Pd2Pt2Ca2P3 (space group I-4m2), neutral P monovacancy (5-fold site), 36-atom host supercell by PBEsol (remark: doubtful: it relaxed to a cell whose proportions differ from the given one's by over 8%) → density of states within about 0.4 eV of the Fermi level 0.409 states/eV per atom
AuPdTi6 (space group Pm-3), neutral Pd monovacancy, relative to the pure elements, supercell of 32 atoms by OFR2 (remark: doubtful: it includes the strain energy of another functional's geometry) → formation energy 4.14 eV
Sn3AuPd12 (space group P4/mmm), neutral Sn monovacancy (site 1 of 2), relative to the pure elements, supercell of 32 atoms by PBEsol → formation energy 3.74 eV
Po2Bi2Se (space group R-3m), Br substituting for Se, 1 out of 7 by r2SCAN+D3(BJ) → lattice constant a 4.404 Å, lattice constant c 30.80 Å, mean distance from the doped site to its 6 nearest neighbours 3.259 Å, change in volume per atom 0.588 %
FeRh4 (space group I4/mmm) by PBEsol → lattice constant a 2.661 Å, lattice constant c 18.46 Å, density 11.88 g/cm³, mean distance to the nearest neighbour 2.608 Å, mean distance from Fe to its 12 nearest neighbours 2.603 Å
ordered In0.75Ga0.25Te (space group R-3m) by r2SCAN → density of states within about 0.2 eV of the Fermi level 0.379 states/eV per atom
MoTaAs2 (space group P-3m1), Nb substituting for Mo, 1 out of 9 by PBEsol → substitution energy -0.97 eV
Na2InGaSe4 (space group I-4), (100) surface, 13.4 Å film by HSEsol → theoretical smallest direct gap 2.224 eV
chalcopyrite AlCuS2, Ni substituting for Al, 1 out of 8 by vdW-DF (remark: doubtful: it includes the strain energy of another functional's geometry) → substitution energy 2.71 eV
Al2Ga2B3P7 (space group Cm) by TASK → theoretical widest gap near the Fermi level 1.154 eV, theoretical gap between filled and empty levels 1.154 eV
Al6AgNiRu2 (space group Amm2), neutral Ni antisite on the Ru site (next to 9 Al, 1 Ni and 4 Ru), relative to the pure elements, supercell of 30 atoms by PBEsol → formation energy 0.99 eV
rhombohedral perovskite AlLaO3, Sn substituting for Al, 1 out of 8 by HSE06 (remark: doubtful: the k-mesh, or the interpolation on it, may be too coarse) → theoretical widest gap near the Fermi level 5.279 eV; vs lab value: undoped AlLaO3 (R-3c): band gap 5.6 eV (single crystal, optical measurement)
SrAg4 (space group I4/mmm), (100) surface, 6.4 Å film by r2SCAN → work function 3.51 eV
VHfO4 (space group P21/c), (001) slab, 14.6 Å thin film by PBEsol → surface energy 0.87 J/m2
In2Se (space group P63/mmc), (0001) surface, 5.6 Å film by PBEsol → surface energy 0.27 J/m2
chalcopyrite ZnSnAs2 (space group I-42d), Mn substituting for Sn, 1 in 10 by HSE06 (remark: doubtful) → theoretical widest gap near the Fermi level 0.530 eV; vs lab value: undoped ZnSnAs2 (I-42d): band gap 0.59 eV (single crystal)